Calculated properties

| formula | symmetry | case | lab value | method | remark | result |
|---|---|---|---|---|---|---|
| LaH(CN2) | P21/m | - | - | r2SCAN meta-GGA | - | computed min. direct gap 3.52 eV |
| trigonal As2Mg2Pb | P-3m1, #164 | - | - | r²SCAN+rVV10 | - | atomic volume 24 Å³/atom |
| monoclinic CdCrO7S | P21, #4 | - | - | DFT-LDA | - | D_calc 3.33 g/cm³ |
| monoclinic MnO7V2 | C2/m, #12 | - | - | r²SCAN+U | - | net magnetic moment μ 0.0 μB per atom |
| rhombohedral BF5H3P | R3, #146 | - | - | HSE06+D3 | - | computed bandgap 8.7 eV |
| triclinic F8NiRh | P-1, #2 | - | - | r²SCAN+U | - | D_calc 4.26 g/cm³; energy above the lowest-energy combination of other phases 94 meV/atom |
| TlHoTe2 | R-3m | - | density = 7.48 g/cm³ (α-NaFeO2 type, X-ray density) | GGA-PBE | - | D_calc 7.42 g/cm³; energy above the lowest-energy combination of other phases -54 meV/atom |
| Li2SiO3 | Cmc21 | - | - | HSE06 hybrid DFT | - | computed bandgap 7.2 eV |
| rhombohedral CsO2Tl | R-3m, #166 | - | - | GGA-PBEsol | - | thermal pressure coefficient at 300 K (PBEsol) 4.17 MPa/K |
| Rb3LaF6 | P42/mcm | - | - | r2SCAN meta-GGA | - | atomic volume 20 Å³/atom |
| tetragonal Ba3BiF5Mn | P4/nmm, #129 | - | - | r²SCAN+U | - | largest atomic magnetic moment 4.46 μB; μ_0M_s 0.00 T; magnetic energy difference ΔE = E_other − E_FM (lowest-energy other order) -160 meV per magnetic atom |
| tetragonal F4MnNi | I41md, #109 | - | - | r²SCAN+U | - | net magnetic moment μ 0.0 μB per atom |
| orthorhombic CoFO | Pnma, #62 | ISPIN = 1 | - | r²SCAN+U | - | D_calc 5.50 g/cm³ |
| tetragonal BeCu2SiY | I4mm, #107 | - | - | GGA-PBE | - | computed bandgap 0.0 eV |
| tetragonal CrSe2Zn | I-42d, #122 | - | - | r2SCAN meta-GGA | - | net magnetic moment μ 1.0 μB per atom |
| orthorhombic Au6EuSi3 | Cmmm, #65 | - | - | r2SCAN meta-GGA | - | atomic volume 20 Å³/atom |
| triclinic NiO8ScV2 | P-1, #2 | - | - | r²SCAN+U | the magnetic order is undecided | largest atomic magnetic moment 1.00 μB; μ_0M_s 0.00 T; magnetic energy difference ΔE = E_other − E_FM (lowest-energy other order) -0.5 meV per magnetic atom |
| orthorhombic Cs5GdTe4 | Pmmn, #59 | - | - | GGA-PBE | - | atomic volume 62 Å³/atom |
| Fr2TeAt6 | P63mc | - | - | r²SCAN+rVV10 | - | net magnetic moment μ 0.0 μB per atom |
| Cs2VP2 | Ibam | - | - | HSE06 hybrid DFT | - | atomic volume 34 Å³/atom |
| RbNdSe2 | R-3m | - | volume = 31.93 Å³/atom (153 K, diffraction) | r²SCAN+rVV10 | - | atomic volume 32 Å³/atom |
| orthorhombic Ag2BaSiTe4 | I222, #23 | - | - | r²SCAN+rVV10 | - | formation energy per atom -0.6 eV/atom |
| hexagonal H3ScTe3Y2 | P-6m2, #187 | - | - | r²SCAN+rVV10 | - | atomic volume 18 Å³/atom |
| Tl2Ba4Cu2O9 | Pmmm | - | - | r2SCAN meta-GGA | - | magnetic energy difference ΔE = E_other − E_FM (lowest-energy other order) -43 meV per magnetic atom |
| tetragonal BiCdIO2 | P4/mmm, #123 | - | - | r²SCAN+rVV10 | - | net magnetic moment μ 0.0 μB per atom |
| triclinic Ag2F22Na3V3 | P-1, #2 | - | - | r²SCAN+U+rVV10 | - | D_calc 3.43 g/cm³; energy above the lowest-energy combination of other phases 25 meV/atom |
| orthorhombic Cs2CuSbSe4 | Fddd, #70 | - | - | r²SCAN+rVV10 | - | D_calc 4.79 g/cm³; energy above the lowest-energy combination of other phases 56 meV/atom; E_coh 3.17 eV/atom |
| monoclinic Cd3Mg13Ni4Sm4 | P2/m, #10 | - | - | r2SCAN meta-GGA | - | D_calc 4.82 g/cm³; energy above the lowest-energy combination of other phases 33 meV/atom; Fermi-level density of states 0.54 per eV per atom |
| tetragonal CdCl6CrCs2 | P42/mnm, #136 | - | - | GGA-PBE | - | computed min. direct gap 0.47 eV |
| tetragonal AlSc2Si2 | I4/mmm, #139 | - | - | GGA-PBE | - | D_calc 2.83 g/cm³; energy above the lowest-energy combination of other phases 426 meV/atom; E_coh 4.44 eV/atom; Fermi-level density of states 0.62 per eV per atom |
| Li3MgNi4O8 | P2/m | - | - | r2SCAN meta-GGA | - | formation energy per atom -1.7 eV/atom |
| NiSi2P3 | Imm2 | - | - | GGA-PBE | - | elastic shear modulus 55 GPa; Young modulus 140 GPa |